Measurements on LiZnN (F-43m) find a band gap of 1.91 eV (at an unstated temperature). According to r2SCANh, half-Heusler LiZnN has a computed band gap of 1.8 eV.
At the DFT-HSE06 level, LaZn2PN4 (I-42m) shows a computed band gap of 3.2 eV.